Within DFT (PBE), a sheet of ZrTaSnS6 is found to have an electronic density of states near the Fermi level (within about 0.4 eV) of 0.260 states/eV per atom. Within PBEsol+D3(BJ), a 2D form of BiSb₃Se₃Te₃ [Cm] (2-layer stack) is found to have a calculated band gap Eg of 0.34 eV. A neutral vacant Al site (VAl) in θ-Al₂Cu (supercell size: 24 atoms) was studied in r2SCAN meta-GGA, where its mean outward displacement of first-shell atoms from the defect site equals -0.018 Å and its largest atomic shift in the host crystal equals 0.117 Å. Within GLLB-SC, a sheet of PbSe [Cmcm] (4 layers) (remark: doubtful) is found to have a reciprocal of the direction-averaged inverse hole effective mass of 0.178 m0. ordered Sc₀.₅In₀.₅N [Pmmn] was studied in DFT (PBEsol), where its reciprocal of the direction-averaged inverse hole effective mass equals 0.567 m0, its isotropic shear modulus μ (Hill approximation) equals 114.1 GPa, its modulus of elasticity (Hill average) equals 286.3 GPa, its Poisson's ratio (Hill) equals 0.254, its longitudinal wave velocity of the polycrystalline aggregate equals 7.267 km/s and its polycrystalline shear wave velocity equals 4.172 km/s. Within rigid-ion Morse (force field), the (0001) facet of scandia [R-3c] (slab thickness = 9.6 Å) is found to have a specific surface energy of 3.05 J/m². Within DFT (PBE), the (010) facet of ordered Mg₀.₂₅Cd₀.₂₅Zn₀.₅O [Amm2] (slab thickness = 11.8 Å) is found to have a WF of 5.43 eV. AgLiMg₂ [Fm-3m] was studied in DFT (PBE), where its lattice parameter a equals 6.679 Å, its mass density equals 3.643 g cm⁻³, its mean nearest-neighbour (NN) spacing equals 2.892 Å and its shortest interatomic contact equals 2.892 Å. A neutral vacant N site (VN) (site 3 of 4) in N₆Nb₅Ta [Pmm2] (supercell size: 24 atoms) was studied in DFT (PBE), where its mean outward displacement of first-shell atoms from the defect site equals 0.017 Å and its largest atomic shift in the host crystal equals 0.017 Å. Within PET-MAD-S 1.6 (machine-learned potential), beta-ditantalum nitride is found to have a formation energy per atom of -1.05 eV/atom. Experiment gives it a formation enthalpy of -270.7 kJ/mol, or -0.9352 eV/atom (298.15 K, combustion bomb calorimetry). A neutral vacant Ge site (VGe) (site 2 of 4) in ordered Si₀.₃₇₅Ge₀.₆₂₅ [Pmm2] (in-plane biaxial strain of +0.75%, (100) orientation (pseudocubic {110}), 32-atom simulation cell, Ge-rich growth conditions) was studied in DFT-LDA (remark: doubtful), where its E_f equals 2.92 eV. Within SevenNet-0 (machine-learned potential), N substituting for C in 2H-SiC [P63mc] (1 in 18) is found to have a substitution energy E_sub of -1.56 eV. Within DFT (PBEsol), substitutional As on the Se site (AsSe) (next to 2 Nb and 1 W) in a sheet of NbS₂Se₂W (in-plane strain εxx = εyy = +1.6%, 12.5% As) is found to have an electronic density of states near the Fermi level (within about 0.4 eV) of 0.487 states/eV per atom. Within DFT (PBE), C substituting for N in TaNbN2 [P-6] (1 in 18) is found to have an electronic density of states near the Fermi level (within about 0.4 eV) of 0.099 states/eV per atom. The (001) surface of MnP-type PtGe [Pnma] (6.2 Å film) was studied in SevenNet-l3i5 (machine-learned potential), where its specific surface energy equals 0.80 J/m². BiPd₂Sb [P-6m2] was studied in DFT (PBE), where its electronic density of states near the Fermi level (within about 0.4 eV) equals 0.510 states/eV per atom.